DFT results

InSn3Sb (P21/m) was studied in r²SCAN+rVV10, where its atomic volume equals 28.0 Å^3/atom.
As measured, ZnP2 (P41212) has a volume of 19.99 Å³/atom (diffraction). β-ZnP2 was studied in r²SCAN, where its atomic volume equals 19.6 Å^3/atom.
Mg7In4 (P-6m2) was studied in r²SCAN, where its atomic volume equals 23.4 Å^3/atom.
When ZrNi2Si2 (I4/mmm) is measured, the volume is 13.61 Å³/atom (diffraction). Within r²SCAN, ZrNi2Si2 (I4/mmm) is found to have an atomic volume of 13.6 Å^3/atom.
Mn3Pd5Sn2 (R-3m) was studied in r²SCAN, where its atomic volume equals 16.1 Å^3/atom.
MgGaAlTe4 (I-4) was studied in r²SCAN, where its atomic volume equals 32.8 Å^3/atom.
Within r²SCAN, Zr4AuIn3 (P4/mmm) is found to have an atomic volume of 21.3 Å^3/atom.
Within r²SCAN, HfZr2C2 (Fddd) is found to have an atomic volume of 15.5 Å^3/atom.
Sr8Ta15SbO48 (P1) was studied in r²SCANh, where its atomic volume equals 13.1 Å^3/atom.
As4Se3 (Pnma) was studied in HSE06+D3, where its atomic volume equals 25.7 Å^3/atom.
TlNd5Se4 (I4/m) was studied in r²SCAN+rVV10, where its atomic volume equals 27.6 Å^3/atom.
Within r²SCAN+rVV10, InSbTe4 (C2/m) is found to have an atomic volume of 31.1 Å^3/atom.
In experiments on Au5Sn (R32), the volume is 17.88 Å³/atom (diffraction). Within r²SCAN+rVV10, Au5Sn (R32) is found to have an atomic volume of 18.1 Å^3/atom.
LiAg7(P2O7)4 (C2) was studied in r²SCAN, where its atomic volume equals 12.4 Å^3/atom.
Measurements on AgGaS2 (I-42d) find a volume of 21.15 Å³/atom (diffraction). Within r²SCAN, AgGaS2 (P3m1) is found to have an atomic volume of 18.9 Å^3/atom.
Ni5Cu4 (I4/mmm) was studied in r²SCAN, where its atomic volume equals 10.9 Å^3/atom.
Within r²SCAN+rVV10, LaZrTa3O11 (C2) is found to have an atomic volume of 13.3 Å^3/atom.
Sr24Nb15O60(SeO4) (R3m) was studied in r²SCAN, where its atomic volume equals 15.6 Å^3/atom.
KHC5O4S2 (P21/c) was studied in r²SCAN, where its atomic volume equals 15.4 Å^3/atom.
Heusler Co2MnSb (Fm-3m) was studied in r²SCAN, where its atomic volume equals 13.3 Å^3/atom.
YGe3 (Cmcm) was studied in PBEsol, where its atomic volume equals 20.0 Å^3/atom.
Within HSE06, Sm3Cu3Sb4 (I-43d) is found to have an atomic volume of 22.6 Å^3/atom.
Within r²SCAN+rVV10, Ag2BeSnSeS3 (Cm) is found to have an atomic volume of 21.6 Å^3/atom.
Within r²SCAN+rVV10, Ag4SnTe5 (I-4) is found to have an atomic volume of 31.7 Å^3/atom.
Within r²SCAN, LaAgAl2 (Cmcm) is found to have an atomic volume of 23.1 Å^3/atom.
Y2Pd2Ge3 (Cmcm) was studied in r²SCAN, where its atomic volume equals 19.1 Å^3/atom.
Ag2ZnGeS4 (I-42m) was studied in r²SCAN, where its atomic volume equals 21.4 Å^3/atom.
AcRh3Sn2 (P6/mmm) was studied in r²SCAN, where its atomic volume equals 20.6 Å^3/atom.
Within r²SCAN+U, ordered Hf0.5Ti0.5O2 (P2/c) (without spin polarization) is found to have an atomic volume of 11.1 Å^3/atom.
Within r²SCAN, Ba2NbVO6 (I4/mmm) is found to have an atomic volume of 13.2 Å^3/atom.
Cu2GaTe3 (Cc) was studied in r²SCAN+rVV10, where its atomic volume equals 26.0 Å^3/atom.
Within r²SCAN+rVV10, Cs2MgFe(CN)6 (Fm-3m) is found to have an atomic volume of 17.2 Å^3/atom.